Compound; Space group; Case; Theory; Remark; Result; expt.
Pd4GeSi3; P2_1/m; -; DFT (PBEsol); -; E_form -0.60 eV/atom; -
NaLaZr2O6; Imm2; -; HSE06@PBE; -; theoretical band gap Eg 5.69 eV; -
As2Pb2O7; Fd-3m; -; MACE-MPA-0 (machine-learned potential); -; average volume per atom 13.1 A^3/atom; -
lanthanum vanadium trioxide; R-3c; same cell size and shape as LaNiO3; DFT (PBEsol); -; magnetic moment 0.30 Bohr magnetons per atom; -
W2S3Se; P3m1; -; GFN1-xTB (tight binding); -; average volume per atom 17.4 A^3/atom; -
SnSSe; C2/m; -1% [010] uniaxial strain; DFT-LDA; -; theoretical band gap Eg 0.53 eV; SnSSe (alloy, P-3m1): band gap 1.59 eV (nanostructure, diffuse reflectance)
Ba2Ag2PBi; P-6m2; -0.75% biaxial strain in the (11-20) plane; DFT (PBEsol); -; "cell parameter a 4.688 angstrom; lattice parameter c 8.887 angstrom; density ρ 7.123 g/cm³; average nearest-neighbor distance ⟨dNN⟩ 2.934 angstrom; shortest Ba–X distance (X in the first shell) 3.402 angstrom; longest center-to-vertex distance in the Ba coordination polyhedron 3.618 angstrom"; -
InGa2BN4; P3m1; at p = 12 GPa; LAK; -; conduction-band effective mass 0.27 m_0; -
CdZn3S2Te2; Cmm2; (010)-plane biaxial strain: +2%; Stillinger-Weber (force field); -; "energy relative to the unstrained structure 7.805 meV/atom; average in-plane stress (tensile positive) 2.427 GPa"; -
palladium monoselenide; P4_2/m; -; MACE-MPA-0 (machine-learned potential); -; average volume per atom 20.9 A^3/atom; PdSe (P42/mbc): volume 19.50 Å³/atom (153 K, diffraction)
dhcp aluminium; -; (0001)-plane biaxial strain: +3%; revPBE; -; "DOS within ~0.2 eV of EF 0.425 states/eV per atom; Fermi velocity averaged over the Fermi surface 12.68 10⁵ m/s"; -
CaCdAsBr; P-6m2; -; DFT (PBEsol); -; E_form -0.91 eV/atom; -
WMo; Cmme; -0.75% biaxial strain in the (001) plane; PW91; -; "DOS within ~0.2 eV of EF 0.557 states/eV per atom; Fermi velocity averaged over the Fermi surface 7.393 10⁵ m/s"; -
CaPd2; Fd-3m; same cell size and shape as CaNi2; DFT (PBEsol); -; "average nearest-neighbor distance ⟨dNN⟩ 2.644 angstrom; mean Pd-site bond distance (CN = 6) 2.500 angstrom"; -
Bh CoPt; -; same cell size and shape as CoAg; DFT (PBEsol); -; "average nearest-neighbor distance ⟨dNN⟩ 2.666 angstrom; mean Pt-site bond distance (CN = 12) 2.692 angstrom"; -
CdZnSe2; R3m; -; HSE06@PBE; -; theoretical min. direct gap 1.438 eV; CdZnSe2 (alloy, F-43m): band gap 2.1 eV (experimental value quoted from Adachi's 2009 compilation)
mercury(II) telluride; F-43m; -; DFT (PBEsol); -; average volume per atom 34.5 A^3/atom; volume 33.50 Å³/atom (diffraction)
Pd3Ni5Si8; Cm; -; r2SCAN+rVV10; doubtful: it includes the strain energy of another functional's geometry; E_form -0.46 eV/atom; -
PbZnS2; P3m1; same cell size and shape as HgZnS2; DFT (PBE); -; lowest optical-branch frequency at the BZ center (negative for an imaginary mode) -25.86 cm^-1; -
rock-salt scandium(III) nitride; -; at p = 5 GPa; DFT (PBEsol); -; DOS within ~0.2 eV of EF 0.033 states/eV per atom; -
Ta6PdNi6Ga16; Fm-3m; -; DFT (PBE); -; magnetic moment 0.00 Bohr magnetons per atom; -
Mg2InAl3O8; R-3m; (10-10)-plane biaxial strain: -1.5%; SevenNet-l3i5 (machine-learned potential); -; average volume per atom 10.4 A^3/atom; -
orthorhombic palladium monosilicide; -; -; DFT-LDA; -; DOS within ~0.4 eV of EF 0.280 states/eV per atom; -
GeNbO3; Amm2; -; DFT (PBE); -; E_form -1.83 eV/atom; -